First-principles data

In experiments on Ni3Ge (Pm-3m), a = 3.574 Å (polycrystal, powder X-ray diffraction). According to r2SCAN, L12 Ni$_{3}$Ge has a length of lattice vector a of 3.533 angstrom, a ρ of 9.368 g/cm3, an average nearest-neighbor distance ⟨d$_{NN}$⟩ of 2.498 angstrom and a smallest interatomic separation of 2.498 angstrom. According to r2SCAN, Ru$_{3}$CoAl$_{4}$ [P4/mmm] has a length of lattice vector a of 2.950 angstrom and a lattice constant c of 11.78 angstrom.